DFT results

## AgTe2Se (100) in I4/mmm, no. 139, 8.8 Å thick film
PBE results
theoretical bandgap: 0.00 eV

## WSiC2 (11-20) in R3m, no. 160, 4.7 Å thick film
r2SCAN results
theoretical bandgap: 0.00 eV

## Mg2CdSnZn4O8 in P1, no. 1
PBE results
theoretical bandgap: 0.98 eV

## GeSb2Se2Te2 in R3m, no. 160, 2D form, 2 ML
HSE03 results
theoretical bandgap: 0.00 eV

## Si2CGe in Cm, (010) surface, 8.5 Å film
PBEsol+D3(BJ) results
remark: doubtful: the gap is so narrow that the bands may be crossed or inverted
theoretical bandgap: 0.08 eV

## Pt2O2SeS in Pm, no. 6
HSE06@PBE results
theoretical bandgap: 0.87 eV

## Pb2SSe in R3m, (11-20) surface, 8.4 Å film
LDA results
theoretical bandgap: 1.02 eV
experiment: bulk PbS0.5Se0.5 (alloy, Fm-3m): band gap 0.33 eV (300 K)

## As4P3Br3 in Cm, no. 8
HSE06@PBE results
theoretical bandgap: 0.90 eV

## ordered Ga0.5Al0.5N (11-20) in R3m, no. 160, 6.3 Å thick film
HSEsol results
theoretical bandgap: 3.23 eV

## Ruddlesden-Popper Ba2PbO4 in I4/mmm
MS2 results
theoretical bandgap: 1.42 eV
experiment: band gap 1.7 eV (tetragonal, powder)

## TiO2, (100) film, about 9 Å thick, with Te for the outermost O
PBE results
theoretical bandgap: 0.00 eV

## alpha-quartz silica (0001) in P3221, no. 154, 5.5 Å thick film
r2SCAN results
theoretical bandgap: 4.12 eV
experiment: bulk SiO2 (α-quartz, P3121): band gap 8.9 eV

## YSc2InN4 in I-4m2, (100) surface, 9.3 Å film
PBEsol results
theoretical bandgap: 0.98 eV

## ordered In0.25Ga0.75Se in Cm, no. 8, 2D form, 2 ML
HSE06@PBE results
theoretical bandgap: 2.06 eV

## ordered Sn0.5Ge0.5 (10-10) in P63/mmc, no. 194, 10.1 Å thick film
PBEsol results
theoretical bandgap: 0.00 eV

## Sn3V2O8 in C2, sheet, 2 layers
LDA+U results
theoretical bandgap: 2.26 eV

## scandium(III) telluride (Sc2Te3) in R-3m, no. 166
HSE06 results
theoretical bandgap: 0.82 eV

## thortveitite (Sc2Si2O7) in C2/m, (110) surface, 5.1 Å film
LDA results
theoretical bandgap: 3.58 eV

## monoclinic ZrO2 in P21/c, (010) surface, 5.2 Å film
HSE06@PBE results
theoretical bandgap: 3.69 eV
experiment: bulk ZrO2 (P21/c): band gap 5.3 eV

## InGaSbAs (11-20) in R3m, no. 160, 4.4 Å thick film
PBE+D3(BJ) results
theoretical bandgap: 1.32 eV

## zirconium silicate (ZrSiO4), (001)-oriented film, about 8 Å thick, with sulfur in place of the outermost oxygen
HSE06@PBE results
theoretical bandgap: 2.42 eV

## zinc silicon nitride (ZnSiN2) in R3m, no. 160
HSE06@PBE results
theoretical bandgap: 2.20 eV

## FeSb in P63/mmc, (10-10) surface, 6.8 Å film
PBEsol results
theoretical bandgap: 0.00 eV

## zinc-blende GaP in F-43m, (110) surface, 5.8 Å film
HSE06@PBE results
theoretical bandgap: 1.13 eV
experiment: GaP (F-43m): band gap 2.25 eV (p-type)

## ordered In0.5Ga0.5Se in P63mc, no. 186, 2D form, 2 ML
LDA results
theoretical bandgap: 0.87 eV

## Ga3PBi2 (100) in Imm2, no. 44, 8.5 Å thick film
LDA results
theoretical bandgap: 0.58 eV

## Hf2Al3 (100) in Fdd2, no. 43, 9.5 Å thick film
PBEsol results
theoretical bandgap: 0.00 eV

## magnesium oxide (MgO)
PBE0@PBE results
theoretical bandgap: 7.20 eV
experiment: band gap 7.83 eV

## 3C-silicon carbide (110), slab thickness 4.7 Å, H-passivated
PBE0@PBE results
theoretical bandgap: 4.41 eV
experiment: bulk SiC (β, sphalerite, F-43m): band gap 2.3 eV (298 K)

## BaSrTe4O12 in Amm2, no. 38
HSE06 results
theoretical bandgap: 3.23 eV

## ordered W0.5Mo0.5Ge2 (110) in Cmme, no. 67, 6.1 Å thick film
PBE results
theoretical bandgap: 0.00 eV

## indium monoselenide (InSe), 2D form
HSE06 results
theoretical bandgap: 2.33 eV